First-principles data

crystal	symmetry	system	method	remark	result	expt.
AgP2SbSe6	C2	sheet, 1 layer	r²SCAN+D3(BJ)	-	electron affinity 3.97 eV	-
RuGeS	Pmn2₁	neutral interstitial sulfur (Sᵢ), 24-atom cell, μi = μi(pure element)	r2SCAN	-	defect formation energy 3.99 eV	-
wurtzite GeC	P63mc	-	PBE	-	lattice constant a 3.248 Å; lattice constant c 5.345 Å; density 5.755 g/cm³; mean distance to the nearest neighbour 1.991 Å; shortest distance between two atoms other than H 1.991 Å	-
CoFe₃	Cmmm	(010) surface plane, film thickness 6.0 Å	PBE	-	net moment 2.43 μB per atom	-
CuPtHf₂	P4/mmm	-	RPBE	doubtful: it includes the strain energy of another functional's geometry	energy of formation -0.56 eV per atom	-
Pb₃SnSe₄	Pm-3m	-	PET-OMAD-S (machine-learned potential)	-	highest zone-centre vibration of the computed cell 83.70 cm⁻¹	-
SnZrSrBaO₆	P4₂/mmc	-	PBEsol	-	lattice constant a 5.820 Å; lattice constant c 8.292 Å; density 6.277 g/cm³; mean distance to the nearest neighbour 2.227 Å; mean distance from Sn to its 6 nearest neighbours 2.056 Å	-
TiVSi4	F222	(110) surface, 8.1 Å film	PET-OMAD-S (machine-learned potential)	-	surface energy 2.59 J/m²	-
TiZrHfN₃	C2	fluorine dopant on a nitrogen site (F_N) (site 2 of 3), 1 of 15 replaced	PBE	-	lattice constant a 5.511 Å; lattice constant b 9.552 Å; lattice constant c 3.191 Å; mean distance from the doped site to its 6 nearest neighbours 2.434 Å; change in volume per atom 1.401 %	-
TiTaAlC	P-3m1	Nb substituting for Ti, 25% Nb	PBEsol	-	density of states within about 0.4 eV of the Fermi level 0.327 states/eV per atom	-
PdAsSe	P213	(110) surface, 4.3 Å film	PBEsol	-	density of states within about 0.2 eV of the Fermi level 0.288 states/eV per atom	-
TiNb	Cmmm	(100) surface plane, film thickness 8.1 Å	PBE	-	theoretical band gap 0.00 eV	-
Y₂CaSe₄	P2/m	-	PBEsol	-	hole mass (harmonic mean over directions) 0.511 m_e; shear modulus (Hill average) 29.66 GPa; Young's modulus (Hill average) 72.81 GPa; highest zone-centre vibration of the computed cell 232.3 cm⁻¹; Poisson's ratio (Hill average) 0.227; longitudinal speed of sound in a polycrystal 4.266 km/s	-
ordered Ga₀.₅Al₀.₅As	Pmn2₁	(100) surface plane, film thickness 8.1 Å	PBE	-	ionization potential 5.17 eV	-
HfZrAlN3	C2	-	PBEsol	-	density of states within about 0.4 eV of the Fermi level 0.245 states/eV per atom	-
δ-Al₃Ni₂	-	-	PBE	-	energy of formation -0.62 eV per atom	formation enthalpy = -67.5 kcal/mol, or -0.585 eV/atom (298 K)
Ta₂ZrC₃	P-3m1	neutral tantalum vacancy (V_Ta), 24-atom cell, μi = μi(pure element)	PBE	doubtful: it includes the strain energy of another functional's geometry	defect formation energy 5.75 eV	-
SnSSe	P6₃mc	ultrathin sheet, 2L	PBE+D3(BJ)	doubtful	electron affinity 5.69 eV	-
Bi₂Te₃	R-3m	-	LDA	-	volume 33.2 Å³ per atom	volume = 33.87 Å³/atom (diffraction)
FeCrS₂	P-3m1	-	PBE	doubtful: the average over energy may be far from the value at the Fermi level itself, and can even change the other way	spin polarisation near the Fermi level -67.81 %	-
AgCo	P4/nmm	-	EAM (force field)	without LO-TO splitting	top optical phonon 257 cm⁻¹	-
Si₄Ge₃C	P-43m	-	PBEsol	-	energy of formation 0.22 eV per atom	-
W₂MoO₉	Cmmm	-	PBEsol	-	energy of formation -2.09 eV per atom	-
PtK₃O₂	P4₂/mnm	(100) surface plane, film thickness 9.4 Å	PBE	-	work function 2.48 eV	-